First-principles data

Calculations on a random alloy of Nb1.75Mo0.25O5 (space group C2/c) with r2SCAN yield a volume of 12 Å3/atom.
In experiments on RhMgLa2O6 (P21/c), the volume is 12.37 Å³/atom (diffraction). With r2SCAN, we obtain for double perovskite RhMgLa2O6 a volume of 12 Å3/atom.
With r2SCAN+rVV10, we obtain for a random alloy of ZnIn1.5Al0.5Te4 (space group I-4) a volume of 33 Å3/atom.
Calculations on SnTeS4 (space group P2/m, No. 10) with r2SCAN+rVV10 yield a volume of 24 Å3/atom.
Experiment gives Sb2S3 (Pnma) a volume of 24.38 Å³/atom (293 K, diffraction). With r2SCAN+rVV10, we obtain for antimony trisulfide (Sb2S3) (space group P21/m, No. 11) a volume of 25 Å3/atom.
With r2SCAN, we obtain for a random alloy of Pd0.75Pt0.25Si (space group Pnma) a volume of 15 Å3/atom.
Calculations on ScBiSe3 (space group P21/m, No. 11) with r2SCAN+rVV10 yield a volume of 27 Å3/atom.
With r2SCAN, we obtain for a configurationally random alloy of Hf0.5Zr0.5O2 (space group Pbca, No. 61) a volume of 11 Å3/atom.
With r2SCAN, we obtain for a random alloy of Gd0.5La1.5CuO4 (space group I4/mmm) a volume of 14 Å3/atom.
With r2SCAN, we obtain for a configurationally random alloy of SrW0.75Mo0.25O4 (space group I41/a, No. 88) a volume of 15 Å3/atom.
With r2SCAN, we obtain for a configurationally random alloy of Mn0.25Fe0.75Sn2 (space group I4/mcm, No. 140) a volume of 20 Å3/atom.